PbHfO3 (space group No. 99) / GGA-PBE / volume per atom: 14.7 A^3/atom; vs measured: PbHfO3 (Pbam): volume 14.12 Å³/atom (diffraction)
Li2MnN2 (space group No. 164) / r²SCAN / volume per atom: 8.3 A^3/atom
Pb3Si5 (space group Pmm2), -1% uniaxial strain along [100] / MACE-MPA-0 (machine-learned potential) (remark: doubtful: it relaxed to a cell whose proportions differ from the given one's by over 8%) / volume per atom: 27.4 A^3/atom
CuGaSSe (space group No. 9) / SevenNet-0 (machine-learned potential) / volume per atom: 20.8 A^3/atom
CuAlSe2 (space group No. 166) / GGA-PBEsol / volume per atom: 21.7 A^3/atom; vs measured: CuAlSe2 (I-42d): volume 21.54 Å³/atom (diffraction)
ScNbN2I2 (space group No. 187) / MACE-MPA-0 (machine-learned potential) (remark: doubtful: it relaxed to a cell whose proportions differ from the given one's by over 8%) / volume per atom: 20.8 A^3/atom
CsCl-type CsI / MS2 / volume per atom: 49.1 A^3/atom; vs measured: volume 47.62 Å³/atom (diffraction)
Ga2InN3 (space group No. 186) / GGA-PBE / volume per atom: 13.2 A^3/atom
Zn2SbI (space group No. 187), at p = 0.5 GPa / GGA-PBEsol / volume per atom: 24.2 A^3/atom
Cd3S2Se (space group No. 119) / Stillinger-Weber (force field) / volume per atom: 25.8 A^3/atom
Ni6SbTe2 (space group No. 107) / PET-OMAD-S (machine-learned potential) / volume per atom: 14.9 A^3/atom
GaN (space group P63/mmc) / revTPSS / volume per atom: 9.7 A^3/atom; vs measured: GaN (P63mc): volume 11.52 Å³/atom (diffraction)